Simulation summary

Within DFT-HSE06, Li2BeGeO4 (I-4, No. 82) is found to have a calculated smallest valence-to-conduction band separation at the same k-point of 6.56 eV.
Within DFT-HSE06, SrIrO4 (P2/c) is found to have a calculated smallest valence-to-conduction band separation at the same k-point of 2.19 eV.
Within DFT-HSE06, AcS2 (C2/m, No. 12) is found to have a calculated smallest valence-to-conduction band separation at the same k-point of 2.21 eV.
GeB4CO6 (F-43m, No. 216) was studied in DFT-r2SCAN, where its calculated smallest valence-to-conduction band separation at the same k-point equals 2.96 eV.
aragonite (CaCO3) was studied in DFT-HSE06, where its calculated smallest valence-to-conduction band separation at the same k-point equals 6.80 eV.
Within DFT-r2SCAN, Sr3SnOSe4 (Pca21) is found to have a calculated smallest valence-to-conduction band separation at the same k-point of 2.24 eV.
Within DFT-HSE06, KAuSe2 (P4/mbm) is found to have a calculated smallest valence-to-conduction band separation at the same k-point of 1.90 eV.
B2O3 (P1, No. 1) was studied in DFT-HSE06, where its calculated smallest valence-to-conduction band separation at the same k-point equals 8.47 eV.
Ba2Zr3S8 (C2/m, No. 12) was studied in DFT-HSE06, where its calculated smallest valence-to-conduction band separation at the same k-point equals 2.52 eV.
Within r²SCAN+rVV10, YIn2N3 (P-3m1) is found to have a calculated smallest valence-to-conduction band separation at the same k-point of 1.42 eV.
Within DFT-HSE06, K2Ba3Pd4O8 (Pm, No. 6) is found to have a calculated smallest valence-to-conduction band separation at the same k-point of 3.33 eV.
Within DFT-HSE06, Cu2MgIn2S5 (Cm, No. 8) is found to have a calculated smallest valence-to-conduction band separation at the same k-point of 1.30 eV, a D_calc of 4.12 g/cm^3 and a formation energy ΔEcp relative to the most competing phases of 19 meV atom⁻¹.
Within r²SCAN+U, AgV2O5 (Pmmn) is found to have a calculated smallest valence-to-conduction band separation at the same k-point of 0.86 eV.
Within r²SCAN+rVV10, ScZr3N5 (P-1, No. 2) is found to have a calculated smallest valence-to-conduction band separation at the same k-point of 1.37 eV.
Within DFT-r2SCAN, BaTiAs2 (I-4m2, No. 119) is found to have a calculated smallest valence-to-conduction band separation at the same k-point of 0.58 eV.
Cu4MgO3 (P-1, No. 2) was studied in DFT-r2SCAN, where its calculated smallest valence-to-conduction band separation at the same k-point equals 0.95 eV.
Within r²SCAN+U, Mn2FeGeO6 (Pna21, No. 33) is found to have a calculated smallest valence-to-conduction band separation at the same k-point of 0.91 eV.
Within r²SCAN+rVV10, BiAl2Se5 (C2/c, No. 15) is found to have a calculated smallest valence-to-conduction band separation at the same k-point of 2.06 eV.
AgAuS (P21/m, No. 11) was studied in DFT-HSE06, where its calculated smallest valence-to-conduction band separation at the same k-point equals 0.85 eV.
Within DFT-r2SCAN, Hf2SiO6 (P2/c) is found to have a calculated smallest valence-to-conduction band separation at the same k-point of 5.07 eV.
Within DFT-HSE06, Tl2SnCl6 (Fm-3m) is found to have a calculated smallest valence-to-conduction band separation at the same k-point of 3.78 eV.
Within r²SCAN+U+rVV10, CrC3O6 (R-3, No. 148) is found to have a calculated smallest valence-to-conduction band separation at the same k-point of 3.59 eV.
Within DFT-r2SCAN, CoMnGaCrN4 (P3m1, No. 156) is found to have a calculated smallest valence-to-conduction band separation at the same k-point of 0.23 eV.
cubic SrF2 (Fm-3m) was studied in DFT-HSE06, where its calculated smallest valence-to-conduction band separation at the same k-point equals 9.12 eV.
Within DFT-HSE06, FeTiTe (F-43m, No. 216) is found to have a calculated smallest valence-to-conduction band separation at the same k-point of 2.63 eV.
Na2BaSnTe4 (I-42m) was studied in DFT-HSE06, where its calculated smallest valence-to-conduction band separation at the same k-point equals 1.64 eV.
Within DFT-r2SCAN, Ti3WN6 (Fdd2, No. 43) is found to have a calculated smallest valence-to-conduction band separation at the same k-point of 0.33 eV.
Within r²SCAN+rVV10, MnRu2Se5 (Pca21, No. 29) is found to have a calculated smallest valence-to-conduction band separation at the same k-point of 0.66 eV.
Ga2AlSbTe6 (P1, No. 1) (without spin polarization) was studied in r²SCAN+rVV10, where its calculated smallest valence-to-conduction band separation at the same k-point equals 0.90 eV.
PbSnSe3 (P21/m, No. 11) was studied in r²SCAN+rVV10, where its calculated smallest valence-to-conduction band separation at the same k-point equals 0.47 eV.
NaScTe2 (P-3m1, No. 164) was studied in DFT-HSE06, where its calculated smallest valence-to-conduction band separation at the same k-point equals 2.12 eV and its calculated Eg^SOC equals 1.14 eV. In the lab, NaScTe2 (R-3m) shows a band gap of 1.2 eV (powder, optical absorption).
YCr2Mo5O12 (R3, No. 146) was studied in r²SCAN+U, where its calculated smallest valence-to-conduction band separation at the same k-point equals 2.88 eV.